Na6MnS4 (P63mc): calculated and measured properties

Volume: calculated: r²SCAN 21.85 Å³/atom | measured: 22.14 Å³/atom (diffraction)